DFT results

Formula & Space group & System & Functional & Result & lab value \\
\hline
NiHfS2 & P-3m1 & - & DFT-HSE06 & theoretical bandgap 0.6 eV & - \\
goethite (iron(III) oxide-hydroxide) & Pnma & - & harmonic phonons (r²SCAN, with PBEsol+U's Born charges) & r2SCAN wavenumber of the lowest Γ-point optical phonon (negative when imaginary) 88 cm⁻¹; ω$_{max}$(Γ) (r2SCAN, no LO-TO splitting) 3449 cm⁻¹; min. cell-doubling phonon freq. (r2SCAN, imaginary as negative) 59 cm⁻¹; largest-magnitude imaginary frequency in the r2SCAN phonon spectrum (shown as negative, 0 if none) 0 cm⁻¹; phonon cutoff frequency from r2SCAN 3535 cm⁻¹; average phonon frequency (r2SCAN) 693 cm⁻¹ & highest zone-centre phonon 3082 cm⁻¹ (alpha, orthorhombic goethite, single crystal, 300 K, Raman) \\
Rb4MgP2 & R-3m & - & r²SCAN+rVV10 & net magnetization 0.0 Bohr magnetons per atom & - \\
rhombohedral Ca$_{3}$N & R$\bar{3}$ & - & DFT-r2SCAN & heat of formation -0.7 eV/atom & - \\
hexagonal ScCuGe & P$\bar{6}$2m & - & r²SCAN+rVV10, for the best-conducting or the mean polarisation & lowest plasmon energy for the most conductive or the average polarisation 16.15 eV & - \\
RbBaYF6 & P-6 & temperature: 300 & Boltzmann equation in PET-MAD, on a structure that the potential relaxed and DFT didn't & mean lattice thermal conductivity κ$_{L}$ at room temperature (BTE, machine learning potential) 2.15 W/(m K); highest principal lattice thermal conductivity at room temperature from the Peierls–Boltzmann equation with a machine-learned force field 2.55 W/(m K); lattice thermal conductivity along the least conductive direction at room temperature (BTE, machine-learned potential) 1.95 W/(m K); κ$_{L}$,max/κ$_{L}$,min at room temperature (MLIP, BTE) 1.31; average lattice thermal conductivity without isotope scattering at room temperature from the Boltzmann transport equation with a machine-learned interatomic potential 2.15 W/(m K); phonon ⟨Γ/ω⟩ at room temperature (MLIP, BTE) 5.2 % & - \\
orthorhombic HeAs$_{2}$Se$_{3}$ & Pmn2$_{1}$ & - & r²SCAN+rVV10 & ε$_{s}$ 9 & - \\
monoclinic SiBrCl & P2$_{1}$/m & - & DFT-HSE06 & theoretical bandgap 2.7 eV & - \\